{"compound": "AuNb2Se6", "space_group": "C2/m", "method": "r2SCAN+rVV10", "volume [Å³/atom]": 22.6}
{"compound": "orthorhombic HfCrB4", "space_group": "Cmmm", "method": "r2SCAN", "volume [Å³/atom]": 8.9}
{"compound": "hexagonal CaCdGe", "space_group": "P-62m", "method": "r2SCAN", "volume [Å³/atom]": 22.9}
{"compound": "rhombohedral UHf3N4", "space_group": "R-3m", "method": "r2SCAN", "volume [Å³/atom]": 12.3}
{"compound": "cubic MnFe3", "space_group": "Pm-3m", "method": "r2SCAN", "volume [Å³/atom]": 11.8}
{"compound": "Cr2VO6", "space_group": "P42/mnm", "method": "r2SCAN", "volume [Å³/atom]": 9.6}
{"compound": "Sr7In3O2", "space_group": "I4/mmm", "method": "r2SCAN", "volume [Å³/atom]": 31.8}
{"compound": "Ir3Ge7-type Mo3Sb7", "method": "r2SCAN", "volume [Å³/atom]": 22.3}
{"compound": "monoclinic Zn2Sn2SbAs3", "space_group": "C2", "method": "r2SCAN+rVV10", "volume [Å³/atom]": 26.4}
{"compound": "monoclinic Ba2TaN3", "space_group": "C2/c", "method": "r2SCAN", "volume [Å³/atom]": 20.3}
{"compound": "monoclinic ScV2O6", "space_group": "P2_1", "method": "r2SCAN+U", "volume [Å³/atom]": 10.6}
{"compound": "bcc Sb", "method": "r2SCAN+rVV10", "volume [Å³/atom]": 26.5, "measured": "Sb (R-3m): volume = 30.14 Å³/atom (diffraction)"}
{"compound": "rhombohedral Ce2SeF4", "space_group": "R-3m", "method": "r2SCAN+D4", "volume [Å³/atom]": 16.3}
{"compound": "trigonal Lu3SeS2", "space_group": "P-3m1", "method": "r2SCAN", "volume [Å³/atom]": 20.2}
{"compound": "PuNi3-type YIr3", "method": "r2SCAN", "volume [Å³/atom]": 17.6}
{"compound": "monoclinic Pd2GaTe", "space_group": "P2_1/c", "method": "r2SCAN", "volume [Å³/atom]": 19.0}
{"compound": "orthorhombic NaNO2", "space_group": "Imm2", "method": "r2SCAN", "volume [Å³/atom]": 13.0, "measured": "volume = 13.92 Å³/atom (diffraction)"}
{"compound": "trigonal Fe5Sn", "space_group": "P-3m1", "method": "r2SCAN+rVV10", "volume [Å³/atom]": 13.0}
{"compound": "B2 MnNi", "space_group": "Pm-3m", "method": "r2SCAN", "volume [Å³/atom]": 12.4, "measured": "volume = 13.23 Å³/atom (diffraction)"}
{"compound": "LiHf4Te8", "space_group": "C2/m", "method": "r2SCAN", "volume [Å³/atom]": 30.2}
{"compound": "orthorhombic WPd2", "space_group": "Immm", "method": "PBEsol", "volume [Å³/atom]": 14.6}
{"compound": "orthorhombic Cd2SnSiN4", "space_group": "Pmn2_1", "method": "HSE06", "volume [Å³/atom]": 13.5}
{"compound": "rhombohedral ZnAlPS", "space_group": "R3m", "method": "HSEsol", "volume [Å³/atom]": 19.7}
{"compound": "Th2Cu5Al5", "space_group": "Pmmm", "method": "r2SCAN", "volume [Å³/atom]": 16.7}
{"compound": "BaNi2Cu3", "space_group": "Cmcm", "method": "r2SCAN", "volume [Å³/atom]": 16.5}
{"compound": "Ba(SH)Br", "space_group": "P63mc", "method": "r2SCAN+rVV10", "volume [Å³/atom]": 28.9}
{"compound": "tetragonal BaV4O9", "space_group": "P4/n", "method": "r2SCAN+U", "volume [Å³/atom]": 14.7, "measured": "BaV4O9 (P2/c): volume = 11.67 Å³/atom (150 K, diffraction)"}
{"compound": "HfMoN", "space_group": "P-62m", "method": "r2SCAN", "volume [Å³/atom]": 12.9}
{"compound": "Ca2Ta2O7", "space_group": "Fd-3m", "method": "HSE06", "volume [Å³/atom]": 12.9, "measured": "volume = 12.67 Å³/atom (diffraction)"}
{"compound": "hexagonal SmMn6Sn6", "space_group": "P6/mmm", "method": "r2SCAN", "volume [Å³/atom]": 19.9}
{"compound": "Ag3NiF6", "space_group": "P21/c", "method": "r2SCAN+U", "volume [Å³/atom]": 13.4}
{"compound": "HfNiAl", "space_group": "P-62m", "method": "r2SCAN", "volume [Å³/atom]": 15.4}